First-principles data

Compound  Symmetry  System  Theory  Computed Eg [eV]  measured
Al2SeS  -  sheet, two layers, parallel, Se over Al  PBE+D3(BJ)  1.73  -
ZnCdHg4S2Te4  P3m1, No. 156  m/n superlattice, m = 2, n = 2  PBE  0.00  -
Ca2TeSe  P4/mmm  1 + 1 superlattice  SCAN  2.15  -
HfSi2C3  P6_3mc, No. 186  -  PBE  0.96  -
fct PtFe  -  -  RPBE  0.00  -
TiSiGe2  P-4m2, No. 115  m/n superlattice, m = 2, n = 2  LDA  0.00  -
ordered NiSi0.25Ge0.75  Pm, No. 6  -  vdW-DF-cx  0.00  -
hcp Ni  P63/mmc  -  PBE  0.00  Ni (Fm-3m): band gap 0 eV (a metal, no gap)
CdF2  -  atomically thin sheet, double layer, interlayer rotation 180°, F–F eclipsed across the interface  HSE06  5.66  -
CaCdCl4  C2/m  -  revPBE+D3(BJ)  3.94  -
ordered In0.5Ga0.25Al0.25As0.5P0.5  Pmm2, No. 25  m/n superlattice, m = 3, n = 3  PBE0@PBE  2.34  -
WSeTe  -  sheet, two layers, turned 180°, Se over Te  LDA  0.90  -
CuAlO2  P3m1  -  PBE  0.00  -
LiBiTe2  I41/amd  -  HSE06@PBE  0.65  -
Co4AgAuZn2  P2/m, No. 10  m/n superlattice, m = 1, n = 1  WC  0.00  -
BiSbSe2Te  -  atomically thin sheet  r2SCAN+D3(BJ)  1.19  -
3R-MoS2  R3m, No. 160  -  HSE06@PBE  1.23  -
Al6SnAu  P4/mmm  1 + 1 superlattice  r2SCAN  0.00  -
SnSe2  -  atomically thin sheet, bilayer, 0° twist, Se atop Sn  HSE06@PBE  1.05  -
InGaAl2P4  P-4m2  1 + 1 superlattice  PBEsol+SOC  1.47  -
HfTiCO  R3m, No. 160  -  LAK  0.00  -
K2PtS2  Immm, No. 71  -  PBEsol  1.18  -
ScAlB2N4  P3m1  2 + 2 superlattice  HSE06  2.85  -
ordered In0.75Ga0.25As0.5P0.5  R3m, No. 160  m/n superlattice, m = 1, n = 1  HSE06  0.90  -
GeCAs2O  Cc, No. 9  -  TASK  1.06  -
In6PNAs4  Pmm2, No. 25  m/n superlattice, m = 1, n = 1  LDA  0.00  -
VCr  P4/mmm, No. 123  m/n superlattice, m = 3, n = 3  LDA  0.00  -
NiPtFe2  P4/mmm, No. 123  m/n superlattice, m = 3, n = 3  RPBE  0.00  -
Mg3Zn3SSe5  Cm, No. 8  m/n superlattice, m = 2, n = 2  HSE06@PBE  2.82  -
TiMoN2  P-6m2, No. 187  -  PBEsol  0.00  -
ordered InP0.5Sb0.5  R3m, No. 160  -  r2SCAN  0.00  -
ordered Al0.5Ga0.5PO4  C2, No. 5  m/n superlattice, m = 1, n = 1  HSE06@PBE  7.08  -